First-principles data

Mg2AlCr3S8 [R-3m, #166], transition: Néel; r2SCAN fit to orders, Monte Carlo; T_N (fit to magnetic configurations): 94 K
ferrous pseudobrookite (iron dititanate), transition: Néel; r2SCAN fit to orders, Monte Carlo; T_N (fit to magnetic configurations): 40 K [measured: Néel temperature 41.8 K (with Fe and Ti partly mixed on their sites, by muon-spin rotation, on single crystals)]